| Formula | Symmetry | Case | Theory | Remark | Result | measured |
|---|---|---|---|---|---|---|
| SrZn₂O₃ | Immm, #71 | point defect Ga_Zn, 1/18 substitution | GGA-PBEsol | - | calculated widest gap near the Fermi level 1.251 eV; calculated gap between filled and empty levels 0.000 eV | - |
| MoPd3Rh5 | Imm2 | - | HSE | - | calculated band gap 0.00 eV | - |
| Fe₅Co₄Pd(101) | P4/m, #83 | 10.4 Å thick layer | HSE | doubtful: it includes the strain energy of another functional's geometry | surface energy 2.32 J/m² | - |
| CsSrN₉ | C2/c, #15 | point defect C_N (site 2 of 5), 1/36 substitution | HSE | - | lattice constant a 9.361 Å; lattice constant b 10.29 Å; lattice constant c 9.109 Å; mean distance from the doped site to its nearest neighbour 1.205 Å; change in volume per atom 0.843 % | - |
| NiCu | - | (001)-cut slab, approximately 8 Å in thickness, {10-11}-oriented in the parent hexagonal frame, cobalt in place of the outermost copper | GGA-PBEsol | - | magnetic moment 0.72 μB per atom | - |
| In3GaTe4 | Cmmm | neutral Te-on-Ga antisite, 32-atom cell, from the pure elements | r²SCAN | - | formation energy 0.82 eV | - |
| Ir₃Co₄(010) | P1̄, #2 | 10.4 Å thick layer | HSE | doubtful: it includes the strain energy of another functional's geometry | surface energy 1.66 J/m² | - |
| LiGaMn2O6 | R3 | neutral O vacancy (site 1 of 2), 40-atom cell | GAM | - | net spin moment of the cell 26 μB; largest spin moment on one atom 3.569 μB | - |
| In₂Ga₆P₇As | R3m, #160 | point defect Hg_Ga (site 6 of 6), 1/18 substitution | r²SCAN | - | lattice constant a 3.965 Å; lattice constant c 77.83 Å; mean distance from the doped site to its 4 nearest neighbours 2.525 Å; change in volume per atom 0.783 % | - |
| Sn₃GeO₆ | R3, #146 | - | r²SCAN+rVV10 | - | calculated band gap 2.86 eV | - |
| Sc₂PAs | R3̄m, #166 | - | SCAN+rVV10 | - | density of states within about 0.2 eV of the Fermi level 0.112 states/eV per atom | - |
| Sn₅Si₄Ge | Cm, #8 | - | AM05 | doubtful: it includes the strain energy of another functional's geometry | formation energy 0.13 eV per atom | - |
| BeAg₂SiTe₄ | I4̄, #82 | point defect Fe_Si, 1/4 substitution | r²SCAN | - | lattice constant a 6.221 Å; lattice constant c 11.60 Å; mean distance from the doped site to its 4 nearest neighbours 2.569 Å; change in volume per atom -0.082 % | - |
| thortveitite-type In₂Ge₂O₇ | - | point defect Cr_Ge, 1/8 substitution | r²SCAN+rVV10 | - | net spin moment of the cell 2 μB; largest spin moment on one atom 1.639 μB | - |
| NiAs-type MgSe(101̄0) | - | 10.0 Å thick layer | MS2 | - | electron affinity 3.62 eV | - |
| Ca₄PtAu | - | (101)-cut slab, t_film ≈ 12 Å, surface ∥ parent {111}_cubic, outermost Ca → Y | HSE | - | calculated band gap 0.00 eV | - |
| In₃GaTeS₃ | Pm, #6 | neutral point defect S_Te, 32-atom supercell, elemental reference states | r²SCAN | - | formation energy -0.85 eV | - |
| RhIn₂(110) | Fm3̄m, #225 | 11.1 Å thick layer | r²SCAN+SOC | - | density of states within about 0.2 eV of the Fermi level 0.494 states/eV per atom | - |
| CdHgS₂ | P3m1, #156 | - | Stillinger-Weber (force field) | - | volume 25.0 Å³ per atom | - |
| Pd₂AuCuSn₄ | P3̄m1, #164 | - | r²SCAN | - | volume 20.3 Å³ per atom | - |
| CaAgCu₄ | F4̄3m, #216 | point defect Hf_Ca, 1/4 substitution | r²SCAN+SOC | - | substitution energy -0.06 eV | - |
| Li₁₂As₂BiP | Imm2, #44 | - | vdW-DF | - | calculated band gap 0.61 eV | - |
| In₃PAsSb | Pm, #6 | neutral point defect v_As (site 2 of 2), supercell of 24 atoms | HSE | - | calculated gap between filled and empty levels 0.000 eV | - |
| CaPtPdGa₂(100) | P4/nmm, #129 | 6.1 Å thick layer | PET-OMAD-S (machine-learned potential) | - | surface energy 1.05 J/m² | - |
| MgAgCu₂ | I4̄m2, #119 | neutral point defect Cu_Ag, 32-atom supercell, elemental reference states | GGA-PBEsol | - | formation energy 0.10 eV | - |
| Nb₉Bi₂S₁₆ | Cm, #8 | closely spaced impurity pair | rVV10 | - | density of states within about 0.4 eV of the Fermi level 0.513 states/eV per atom; interaction energy of the pair (negative for attraction) 0.102 eV | - |
| Na₂TlAs(010) | P2₁/m, #11 | 6.8 Å thick layer | DFT-LDA | - | calculated band gap 0.70 eV | - |
| MoCoGe(001) | Pnma, #62 | 10.4 Å thick layer | GGA-PBEsol | - | surface energy 2.63 J/m² | - |
| Bi₄MoWO₁₂ | Cm, #8 | - | DFT-LDA | doubtful | hole mass (harmonic mean over directions) 2.071 m_e | - |
| Ti₃W₂Zn | P4/mmm, #123 | - | HLE17 | - | density of states within about 0.2 eV of the Fermi level 1.279 states/eV per atom | - |
| alpha-NiMoO₄ | - | - | WC | - | largest spin moment on one atom 1.552 μB | ordered moment 1.62 μB (for Ni, 1.5 K, neutron powder diffraction) |
| zinc-blende BeTe | - | - | mBJ | - | calculated widest gap near the Fermi level 2.708 eV; calculated gap between filled and empty levels 2.708 eV | band gap 2.8 eV |